r2SCAN predicts that BaLa2ZnS5 in I4/mcm has an isotropic average of the lattice thermal conductivity tensor at room temperature without isotopic disorder (phonon Boltzmann equation, r2SCAN meta-GGA) of 1.39 W m-1 K-1 and a four-phonon (4ph) share of scattering among the phonons responsible for heat transport at room temperature from the Peierls–Boltzmann equation in r2SCAN of 9 %.

HSE06 predicts that Sr3Cu2Sc2O5S2 in I4/mmm has a calculated energy gap of 3.1 eV. When it is measured, the band gap is 3.1 eV.

vdW-DF-cx gives InHSe2 in Cmc2_1 an average volume per atom of 23 A^3/atom.

HSE06 gives KHgBi in P6_3/mmc a calculated energy gap of 0.0 eV.

the Bethe-Salpeter equation (on r2SCAN's bands, from HSE06's gap) predicts that RbBH4 (rubidium borohydride) in F-43m (gap: HSE06) has an energy of the lowest optically active exciton (with E_g from HSE06) of 5.46 eV.

r2SCAN+rVV10 with independent particles and HSE06's gap, where absorption reaches 1 per μm predicts that BaHgTe2 in I41/amd (remark: by direct transitions alone, 0.29 eV above the indirect gap) has an absorption onset (α = 1 μm⁻¹) of 2.04 eV.

r2SCAN predicts that Na2SrHgAs2 in Pmc2_1 has a calculated energy gap of 0.0 eV.

r2SCAN gives CaLaTc4Si4 in Cmmm a formation energy per atom of -0.6 eV atom⁻¹.

r2SCAN gives CaSb2Br2 in R-3m a calculated Kane energy at the minimum direct band gap of 0.62 eV and a calculated absorption onset offset E_onset − E_g of 0.11 eV.

r2SCAN predicts that Ba4AlSi3 in Amm2 has a v_F (rms) of 2.72 10⁵ m/s.

anisotropic Eliashberg theory in r2SCAN gives Ti5AlC3H in P3m1 a r2SCAN superconducting critical temperature from the anisotropic Eliashberg equations of 0.7 K.

a thermal average over PBEsol's bands (fitted to HSE06's) predicts that inverse perovskite lithium barium hydride (carriers: holes) has a hole conductivity effective mass (HSE06 bands) of 0.391 m₀.